Simulation summary

[DFT-PBEsol] SrSn2Se4 (Fdd2, #43) (remark: it relaxed far from the starting structure): a-axis lattice constant = 20.851 Å, lattice constant b = 21.068 Å, c = 14.761 Å [experiment: a = 21.892, b = 21.893, c = 13.547 Å (293 K, diffraction, on the paper's own axes)]
[DFT-r2SCAN] CrC6O6 (Pnma, #62): a-axis lattice constant = 11.619 Å, lattice constant b = 11.035 Å, c = 6.284 Å [experiment: a = 11.474, b = 10.894, c = 6.189 Å (11 K, diffraction, on the paper's own axes)]
[r2SCAN0] B1 DyAs: a-axis lattice constant = 5.799 Å [experiment: a = 5.78 Å (NaCl type)]
[r2SCAN+rVV10] GdSi (Pnma, #62): a-axis lattice constant = 7.934 Å, lattice constant b = 3.860 Å, c = 5.767 Å [experiment: a = 7.973, b = 3.858, c = 5.753 Å (diffraction, on the paper's own axes)]
[BLYP] half-Heusler ZrCoSb (F-43m): a-axis lattice constant = 6.192 Å [experiment: a = 6.068 Å (MgAgAs type (half-Heusler))]
[LAK] L21 Ni2NbAl: a-axis lattice constant = 6.018 Å [experiment: a = 5.97 Å]
[rVV10] Zn3P2S8 (P-4n2, #118): a-axis lattice constant = 7.810 Å, c = 9.255 Å [experiment: a = 7.823, c = 9.053 Å (diffraction)]
[revPBE] Ru2Ge3 (P-4c2, #116): a-axis lattice constant = 5.803 Å, c = 9.391 Å [experiment: a = 5.709 Å (tetragonal Ru2Si3 type, x-ray diffraction)]
[r2SCANh] γ-Ag2WO4 (Fd-3m, #227): a-axis lattice constant = 9.346 Å [experiment: a = 9.35 Å (powder)]
[DFT-PBEsol] CoF2 (P4_2/mnm, #136): a-axis lattice constant = 4.621 Å, c = 3.186 Å [experiment: a = 4.695, c = 3.182 Å (rutile, 300 K)]
[AM05] hexagonal ErSi2: a-axis lattice constant = 4.055 Å, c = 3.785 Å [experiment: a = 3.799, c = 4.09 Å (hexagonal, AlB2 type, Si-deficient, also given as ErSi1.7)]
[rVV10] LuNiC2 (Amm2): a-axis lattice constant = 3.495 Å, lattice constant b = 4.505 Å, c = 6.018 Å [experiment: a = 3.451, b = 4.479, c = 5.986 Å (single crystal, 298 K, single-crystal XRD, on the paper's own axes)]
[BLYP] 1T-NiTe2: a-axis lattice constant = 3.962 Å, c = 5.931 Å [experiment: a = 3.869, c = 5.308 Å (melonite, cadmium iodide type)]
[r2SCAN0] CrCl2 (Pnnm, #58): a-axis lattice constant = 6.052 Å, lattice constant b = 6.680 Å, c = 3.486 Å [experiment: a = 5.957, b = 6.621, c = 3.48 Å (diffraction, on the paper's own axes)]
[DFT-r2SCAN] zinc-blende AlP (F-43m): a-axis lattice constant = 5.476 Å [experiment: a = 5.46 Å (300 K)]
[BEEF-vdW] Sr3Cu2Sc2O5S2 (I4/mmm): a-axis lattice constant = 4.109 Å, c = 26.383 Å [experiment: a = 4.076, c = 25.985 Å (diffraction)]
[DFT (LDA)] InI (Cmcm, #63): a-axis lattice constant = 4.683 Å, lattice constant b = 12.263 Å, c = 4.591 Å [experiment: a = 4.763, b = 12.781, c = 4.909 Å (diffraction, on the paper's own axes)]
[DFT-HSE06] alpha-Fe2O3 (R-3c): a-axis lattice constant = 5.028 Å, c = 13.750 Å [experiment: a = 5.034, c = 13.75 Å (hematite (α, corundum))]
[DFT-r2SCAN] AlCl3 (C2/m): a-axis lattice constant = 5.964 Å, lattice constant b = 10.325 Å, c = 6.371 Å, angle between the a and c axes = 107.58 deg [experiment: a = 5.914, b = 10.234, c = 6.148 Å (diffraction structure refinement, on the paper's own axes)]
[vdW-DF-cx] PbFeO(BO3) (Pnma, #62): a-axis lattice constant = 6.531 Å, lattice constant b = 5.904 Å, c = 8.778 Å [experiment: a = 7.009, b = 5.941, c = 8.334 Å (293 K, diffraction, on the paper's own axes)]
[revPBE+D3] Cr3B4 (Immm, #71): a-axis lattice constant = 2.905 Å, lattice constant b = 2.872 Å, c = 12.869 Å [experiment: a = 2.952, b = 2.986, c = 13.02 Å (diffraction, on the paper's own axes)]
[MS2] B1 YSb: a-axis lattice constant = 6.174 Å [experiment: a = 6.165 Å (NaCl type)]
[vdW-DF-cx] HoMnO3 (P6_3cm, #185): a-axis lattice constant = 6.045 Å, c = 11.429 Å [experiment: a = 6.134, c = 11.406 Å (hexagonal, polycrystal, 298 K, X-ray diffraction)]
[revPBE+D3] rock-salt NbC: a-axis lattice constant = 4.430 Å [experiment: a = 4.47 Å (face centered cubic)]